compound; symmetry; system; functional; result; lab value
ScCd3AlO6; R3m; at 4 GPa; DFT (PBEsol); calculated lowest direct bandgap 0.711 eV; -
GaAl3BAs5; R3m; -; r2SCAN+D3(BJ)-ATM; V/N 20.9 A^3/atom; -
L12 ZrRh3; Pm-3m; +3.6% biaxial strain in the (111) plane, other dimensions held; HSE03; calculated band gap 0.00 eV; -
chalcopyrite AgAlS2; I-42d, No. 122; -; HSE06 hybrid DFT; calculated lowest direct bandgap 3.164 eV; band gap 3.13 eV (single crystal, room-temperature gap)